When Se substituting for Mg in MgC2 in P42/mnm (1 in 16) is calculated with DD-PBE0, the computed widest gap near the Fermi level is 3.243 eV and the computed gap between filled and empty levels is 3.243 eV. When substitutional titanium on the barium site in Ruddlesden-Popper Ba2O4Zr in #139 (1 in 10) is calculated with r2SCAN (remark: doubtful: the moment doesn't fit the electron count, so bands are partly filled on this k-mesh), the computed widest gap near the Fermi level is 3.638 eV and the computed gap between filled and empty levels is 0.000 eV. We ran HSE06 on substitutional niobium on the titanium site (site 1 of 3) in Li4O12Ti5 in #15 (1 in 10) (remark: doubtful: the k-mesh, or the interpolation on it, may be too coarse) and found that its computed widest gap near the Fermi level is 3.942 eV. As measured, Li4O12Ti5 (alloy, Fd-3m) has a band gap of 3.14 eV (film, 295 K, spectroscopic ellipsometry). When wurtzite InP in P63mc is calculated with HSE06, the computed widest gap near the Fermi level is 1.564 eV and the computed gap between filled and empty levels is 1.564 eV. In the lab, InP (P63mc) shows a band gap of 1.42 eV (nanostructure, 300 K, photoluminescence). When a neutral In interstitial in TlHgInCl6 in P312 (27-atom cell) is calculated with DD-RSH-CAM (remark: doubtful), the computed widest gap near the Fermi level is 1.879 eV. We ran r2SCAN on substitutional titanium on the scandium site (site 2 of 3) in AlIn2N6Sc3 in #25 (1 in 12) (remark: doubtful: the moment doesn't fit the electron count, so bands are partly filled on this k-mesh) and found that its computed widest gap near the Fermi level is 1.360 eV and its computed gap between filled and empty levels is 0.000 eV. When substitutional carbon on the nitrogen site in AlGaNSb in #9 (1 in 8) is calculated with LDA, the computed widest gap near the Fermi level is 0.414 eV and the computed gap between filled and empty levels is 0.000 eV. We ran r2SCAN+rVV10 on substitutional phosphorus on the sulfur site in Ge4SSe3 in #4 (1 in 4) and found that its computed widest gap near the Fermi level is 0.889 eV and its computed gap between filled and empty levels is 0.000 eV. As measured, GeS0.25Se0.75 (alloy, Pnma) has a band gap of 1.27 eV (nanostructure, diffuse reflectance). We ran TASK on substitutional arsenic on the molybdenum site (site 2 of 2) in Mo2O9Zn3 in #11 (1 in 4) and found that its computed widest gap near the Fermi level is 3.452 eV and its computed gap between filled and empty levels is 0.000 eV. We ran DD-RSH-CAM+SOC on substitutional selenium on the sulfur site (site 4 of 4) in S4Ta in #15 (1 in 32) and found that its computed widest gap near the Fermi level is 1.459 eV and its computed gap between filled and empty levels is 1.459 eV. We ran GW (G0W0@PBEsol) on ilmenite-type LiNbO3 and found that its computed widest gap near the Fermi level is 5.808 eV and its computed gap between filled and empty levels is 5.808 eV. Experimentally, LiNbO3 (R3c) has a band gap of 3.88 eV (UV absorption edge). We ran HSE06 on AsCa2GaGe in #11 and found that its computed widest gap near the Fermi level is 0.320 eV and its computed gap between filled and empty levels is 0.320 eV. We ran DSH on a neutral magnesium vacancy in In2MgO6Sn in #146 (40-atom cell) and found that its computed widest gap near the Fermi level is 1.518 eV, its net spin moment of the cell is 2 μB and its largest spin moment on one atom is 0.524 μB. We ran DD-r2SCANH on a neutral nitrogen vacancy (next to 3 Al) in Al2GaN4Y in #6 (32-atom cell) (remark: doubtful) and found that its computed widest gap near the Fermi level is 1.719 eV. We ran LDA on Bi substituting for Zr in ZrGeO4 in I41/a (25% Bi) and found that its computed widest gap near the Fermi level is 2.882 eV and its computed gap between filled and empty levels is 0.000 eV. We ran BLYP on double perovskite La2O6PtZn and found that its computed widest gap near the Fermi level is 1.771 eV and its computed gap between filled and empty levels is 1.771 eV. We ran PBEsol on substitutional silicon on the aluminum site (next to 2 As and 2 P) in AlAsGa2P2 in #25 (1 in 4) and found that its computed widest gap near the Fermi level is 0.998 eV and its computed gap between filled and empty levels is 0.000 eV. We ran DD-r2SCANH on substitutional silver on the titanium site in O2Ti-II in #60 (25% Ag) and found that its computed widest gap near the Fermi level is 1.719 eV, its computed gap between filled and empty levels is 0.825 eV, its net spin moment of the cell is 1 μB and its largest spin moment on one atom is 0.365 μB. In the lab, O2Ti (Pbcn) shows a band gap of 3.18 eV (powder, nanostructure, valence-loss EELS and UV-VIS diffuse reflectance). When a neutral bromine antisite on the chlorine site in a sheet of BrClZr (36-atom cell) is calculated with r2SCAN, the computed widest gap near the Fermi level is 0.651 eV and the computed gap between filled and empty levels is 0.651 eV. We ran HISS on substitutional gallium on the aluminum site in 3R-AlCuO2 (1 in 7) and found that its computed widest gap near the Fermi level is 4.285 eV and its computed gap between filled and empty levels is 4.285 eV. We ran HSE06 on Ba6PtS5 in C2/m and found that its computed widest gap near the Fermi level is 3.480 eV and its computed gap between filled and empty levels is 3.480 eV. We ran HISS on a neutral lithium interstitial in Cs2F6FeRb in #225 (30-atom cell) and found that its computed widest gap near the Fermi level is 1.721 eV, its computed gap between filled and empty levels is 1.090 eV, its net spin moment of the cell is 14 μB and its largest spin moment on one atom is 4.317 μB. We ran HSE06 on substitutional nitrogen on the oxygen site (next to 1 Zn) in O3Sr2Zn in #71 (1 in 15) and found that its computed widest gap near the Fermi level is 1.967 eV, its computed gap between filled and empty levels is 1.967 eV, its net spin moment of the cell is 1 μB and its largest spin moment on one atom is 0.698 μB. We ran HSE06 on substitutional magnesium on the indium site in rock-salt InN (25% Mg) and found that its computed widest gap near the Fermi level is 1.192 eV and its computed gap between filled and empty levels is 0.000 eV. In the lab, undoped InN (wurtzite, P63mc) shows a band gap of 0.7 eV (298 K, approximate).